Calculated properties

With Tersoff (force field), we obtain for hexagonal-diamond germanium (space group P6₃/mmc, No. 194) (biaxial ε∥ = +2.4%, (112̄0) plane) (remark: without LO-TO splitting) a maximum zone-center phonon frequency (no LO-TO splitting) of 324 cm^-1. In experiments on unstrained Ge (4-layer polytype, P63/mmc), the highest zone-centre phonon is 299 cm⁻¹ (powder, Raman). Calculations on Hf₂Zr₂As (space group P3̄m1, No. 164) with BLYP (remark: without LO-TO splitting) yield a maximum zone-center phonon frequency (no LO-TO splitting) of 231 cm^-1. With r2SCAN meta-GGA, we obtain for ZnHgSeTe (space group P3m1, No. 156) (remark: without LO-TO splitting) a maximum zone-center phonon frequency (no LO-TO splitting) of 214 cm^-1. Calculations on IrAg₂CuAl₄ (space group P3m1, No. 156) (+0.8% [112̄0] uniaxial strain) with DFT (PBEsol) (remark: without LO-TO splitting) yield a maximum zone-center phonon frequency (no LO-TO splitting) of 377 cm^-1. With AM05, we obtain for BaSrMgMoO₆ (space group F4̄3m, No. 216) (remark: without LO-TO splitting) a maximum zone-center phonon frequency (no LO-TO splitting) of 799 cm^-1. Calculations on LiTaO3 (space group C2/m) with r²SCAN+D3(BJ)-ATM (remark: without LO-TO splitting) yield a maximum zone-center phonon frequency (no LO-TO splitting) of 906 cm^-1. Calculations on PdNiBi (space group P6̄2m, No. 189) with MACE-MPA-0 (machine-learned potential) (remark: without LO-TO splitting) yield a maximum zone-center phonon frequency (no LO-TO splitting) of 232 cm^-1. Calculations on NaRa2O6Br (space group Fm-3m) with PET-MAD-S 1.6 (machine-learned potential) (remark: without LO-TO splitting) yield a maximum zone-center phonon frequency (no LO-TO splitting) of 670 cm^-1. Calculations on ScCo₂Al (space group Fm3̄m, No. 225) with HSE03 (remark: doubtful: the run may have ended in a false, metastable or unconverged electronic or spin state; without LO-TO splitting) yield a maximum zone-center phonon frequency (no LO-TO splitting) of 337 cm^-1. Calculations on IrNi₅ (space group Cmmm, No. 65) ((010) in-plane biaxial strain of -2.25%, no out-of-plane cell relaxation) with r2SCAN meta-GGA (remark: without LO-TO splitting) yield a maximum zone-center phonon frequency (no LO-TO splitting) of 308 cm^-1. With r2SCAN meta-GGA, we obtain for Mg3Pd6Ag2Au (space group C2/m) (+0.8% biaxial strain in the (001) plane) (remark: without LO-TO splitting) a maximum zone-center phonon frequency (no LO-TO splitting) of 243 cm^-1. With PET-MAD-S 1.6 (machine-learned potential), we obtain for gallium monoselenide (GaSe) (space group Fm3̄m, No. 225) (remark: without LO-TO splitting) a maximum zone-center phonon frequency (no LO-TO splitting) of 21 cm^-1. In the lab, GaSe (ε, P-6m2) shows a highest zone-centre phonon of 307.8 cm⁻¹ (single crystal, 298 K, A1', highest Raman-active mode, Raman scattering). With DFT (PBEsol), we obtain for TiAg₅ (space group P4/mmm, No. 123) (remark: without LO-TO splitting) a maximum zone-center phonon frequency (no LO-TO splitting) of 221 cm^-1. Calculations on cadmium(II) selenide (CdSe) (space group P4₂/mnm, No. 136) (shear strain of +3.6% between the [110] and [001] directions) with WC (remark: without LO-TO splitting) yield a maximum zone-center phonon frequency (no LO-TO splitting) of 206 cm^-1. With EAM (force field), we obtain for TiAu₅ (space group Cmmm, No. 65) (under 5 GPa) (remark: without LO-TO splitting) a maximum zone-center phonon frequency (no LO-TO splitting) of 206 cm^-1. Calculations on Na₂MgTiTe₄ (space group P2/m, No. 10) with r2SCAN meta-GGA (remark: without LO-TO splitting) yield a maximum zone-center phonon frequency (no LO-TO splitting) of 240 cm^-1.